[r²SCAN] Zn8RhMg3 [Cm]: lattice constant a = 8.722 Å, lattice constant b = 5.035 Å, lattice constant c = 8.715 Å
[HSE] HP2-SiS2, C substitutional on S (site 3 of 6), 1 in 24: lattice constant a = 7.451 Å, lattice constant b = 7.529 Å, lattice constant c = 15.21 Å, mean distance from the doped site to its 2 nearest neighbours = 1.837 Å, change in volume per atom = -0.281 %
[HSE] Ga2CaAs2O7 [R32], S substitutional on O (2-fold site), 4.76% S: lattice constant a = 5.188 Å, lattice constant c = 24.46 Å, mean distance from the doped site to its 2 nearest neighbours = 2.198 Å, change in volume per atom = 3.203 %
[GGA-PBEsol] chalcopyrite GaLiTe2: lattice constant a = 6.318 Å, lattice constant c = 11.77 Å, density = 4.693 g/cm³, mean distance to the nearest neighbour = 2.649 Å, mean distance from Ga to its 4 nearest neighbours = 2.623 Å [measured: a = 6.338, c = 11.701 Å (chalcopyrite, 300 K, powder XRD)]
[r²SCAN] AlB2-type ScB2, W substitutional on Sc, 1 in 8: lattice constant a = 3.116 Å, lattice constant c = 3.472 Å, mean distance from the doped site to its 12 nearest neighbours = 2.463 Å, change in volume per atom = -3.173 %
[r²SCAN] BiMoF6 [R-3], Pb substitutional on Bi, 1 in 4 (remark: doubtful): lattice constant a = 5.382 Å, change in volume per atom = 0.096 %
[HSE] palmierite-type Nb2Ba3O8: lattice constant a = 6.092 Å, lattice constant c = 21.19 Å, density = 5.309 g/cm³, mean distance to the nearest neighbour = 2.019 Å, mean distance from Ba to its 4 nearest neighbours = 2.717 Å [measured: a = 6.048, c = 21.289 Å (diffraction)]
[r²SCAN] PtZr2Ge2 [C2/m]: lattice constant a = 10.10 Å, lattice constant b = 4.083 Å, lattice constant c = 9.886 Å, density = 9.571 g/cm³, mean distance to the nearest neighbour = 2.600 Å, β of the conventional cell = 117.2 °
[r²SCAN] ZnHg2Te3 [I-4m2]: lattice constant a = 4.522 Å, lattice constant c = 19.39 Å
[r²SCAN] Ti2TaSr3O9 [P-3m1]: lattice constant a = 5.589 Å, lattice constant c = 6.855 Å
[GGA-PBEsol] Rb2O [R-3m]: lattice constant a = 4.171 Å, lattice constant c = 37.70 Å
[HSE] Zn2BaSi2O7 [Cmcm], Ge substitutional on Si, 1 in 4: lattice constant a = 13.03 Å, lattice constant b = 7.988 Å, lattice constant c = 6.645 Å, mean distance from the doped site to its 4 nearest neighbours = 1.752 Å, change in volume per atom = 1.896 %
[r²SCAN] HfZr2NbN4 [R3m]: lattice constant a = 3.199 Å, lattice constant c = 31.43 Å, density = 9.119 g/cm³, mean distance to the nearest neighbour = 2.249 Å, shortest distance between two atoms = 2.223 Å
[r²SCAN] AlFe2Si [P4/mmm], Mn substitutional on Fe, 1 in 16 (remark: doubtful): lattice constant a = 2.788 Å, lattice constant c = 5.603 Å, mean distance from the doped site to its 14 nearest neighbours = 2.606 Å, change in volume per atom = 1.139 %
[HSE] Rb2Sb2Al2O7 [P-3m1], H substitutional on O (5-fold site), 1 in 14: lattice constant a = 5.716 Å, lattice constant c = 8.386 Å, mean distance from the doped site to its 2 nearest neighbours = 2.178 Å, change in volume per atom = -0.795 %
[HSE06+D3] Sn2HfS6 [P-31m]: lattice constant a = 6.321 Å, lattice constant c = 6.117 Å, density = 4.771 g/cm³, mean distance to the nearest neighbour = 2.555 Å, mean spacing of the layers = 6.117 Å
[r²SCAN] Au3RhHf2 [P4mm]: lattice constant a = 3.505 Å, lattice constant c = 8.676 Å, density = 16.37 g/cm³, mean distance to the nearest neighbour = 2.821 Å, shortest distance between two atoms = 2.798 Å
[r²SCAN] GaLa3O [R-3m]: lattice constant a = 7.081 Å, lattice constant c = 8.677 Å
[GGA-PBEsol] Ga6ScY2 [P6/mmm]: lattice constant a = 7.315 Å, lattice constant c = 3.704 Å, density = 6.204 g/cm³, mean distance to the nearest neighbour = 2.632 Å, shortest distance between two atoms = 2.417 Å
[r²SCAN] MoAs2 [C2/m]: lattice constant a = 9.069 Å, lattice constant b = 3.325 Å, lattice constant c = 7.742 Å, β of the conventional cell = 119.3 ° [measured: a = 9.064, c = 7.718 Å (monoclinic, single crystal, X-ray diffraction, on the paper's own axes)]
[GGA-PBEsol] NiFeCaAs2, film, in (100) orientation,, about 8 Å thick (remark: not the ground state): lattice constant a = 3.973 Å, lattice constant b = 10.20 Å, mean distance to the nearest neighbour = 2.409 Å, height between the outermost atoms = 6.760 Å
[r²SCAN] Ga4N2AsSb [P-4m2]: lattice constant a = 3.631 Å, lattice constant c = 10.68 Å
[r²SCAN] ScZrP2 [R-3m], Hf substituting for Zr, 1 in 7: lattice constant a = 3.736 Å, lattice constant c = 18.40 Å, mean distance from the doped site to its 6 nearest neighbours = 2.630 Å, change in volume per atom = -0.251 %
[GGA-PBEsol] NiPtCo2Fe6 [P4mm], Al substitutional on Fe (next to 8 Fe), 16.7% Al: lattice constant a = 2.674 Å, lattice constant c = 16.28 Å, mean distance from the doped site to its 8 nearest neighbours = 2.523 Å, change in volume per atom = 0.941 %
[HSE] Al2GaBP4 [P3m1]: lattice constant a = 3.690 Å, lattice constant c = 12.34 Å, density = 2.949 g/cm³, mean distance to the nearest neighbour = 2.215 Å, shortest distance between two atoms = 1.984 Å
[r²SCAN] HfY2CaAs4 [P2/m]: lattice constant a = 6.973 Å, lattice constant b = 4.045 Å, lattice constant c = 7.057 Å
[r²SCAN] ZrTe [P-6m2], Ti substituting for Zr, 1 in 18: lattice constant a = 3.799 Å, lattice constant c = 3.859 Å, mean distance from the doped site to its 6 nearest neighbours = 2.874 Å, change in volume per atom = -0.580 %
[r²SCAN] PtInAgO4 [Imma], Au substitutional on Ag, 1 in 4: lattice constant a = 6.275 Å, lattice constant b = 6.550 Å, lattice constant c = 9.214 Å, mean distance from the doped site to its 4 nearest neighbours = 2.400 Å, change in volume per atom = 0.249 %
[r²SCAN] Ga4In2PAs5 [P3m1]: lattice constant a = 4.073 Å, lattice constant c = 20.20 Å
[HSE] modified spinel Zn2SiO4, As substitutional on O (site 1 of 4), 1 in 16: lattice constant a = 5.679 Å, lattice constant b = 11.95 Å, lattice constant c = 8.853 Å, mean distance from the doped site to its 2 nearest neighbours = 2.229 Å, change in volume per atom = 7.972 %
[r²SCAN] Ga4InP4As [Imm2]: lattice constant a = 3.941 Å, lattice constant b = 3.941 Å, lattice constant c = 28.04 Å
[r²SCAN] Ge7S2Se4Te [R3m], Cl substitutional on Te, 1 in 4: lattice constant a = 3.884 Å, lattice constant c = 75.84 Å, mean distance from the doped site to its 6 nearest neighbours = 3.139 Å, change in volume per atom = 0.263 %